Formula & Symmetry & Case & Method & Cell volume per atom [A^3/atom] & experiment \\
\hline
MgScPdSn & F$\bar{4}$3m & - & DFT-r2SCAN & 19.3 & - \\
Cd$_{4}$Mg$_{2}$Se$_{3}$STe$_{2}$ & C2 & - & DFT-r2SCAN & 29.5 & - \\
Mg$_{2}$HfO$_{4}$ & Imma & - & DFT-r2SCAN & 11.7 & - \\
sodium tetrahydrogallate (NaGaH$_{4}$) & F$\bar{4}$3m & - & GAM & 15.0 & NaGaH4 (Cmcm): volume 13.32 Å³/atom (diffraction) \\
NiRh$_{2}$ & Immm & - & SCAN+rVV10 & 12.5 & - \\
MgZrIrAl & F$\bar{4}$3m & - & PET-OMAD-S (machine-learned potential) & 16.5 & - \\
CuAl3 & P-3m1 & - & SG4 & 14.7 & - \\
CsRbV$_{2}$N$_{4}$ & F$\bar{4}$3m & - & DFT-r2SCAN & 17.7 & - \\
Sc$_{2}$HfN$_{2}$ & Immm & - & DFT-r2SCAN & 13.9 & - \\
Mg$_{2}$CdZnTe$_{4}$ & Pmm2 & - & PBEsol+U & 32.0 & - \\
Cd2OS & P3m1 & at 0.5 GPa & DFT-PBEsol & 20.0 & - \\
Ca$_{4}$LaB$_{3}$O$_{10}$ & Cm & under 7.5 GPa pressure & DFT-PBEsol & 11.9 & Ca4LaB3O10 (Cm) at ambient pressure: volume 13.01 Å³/atom (diffraction) \\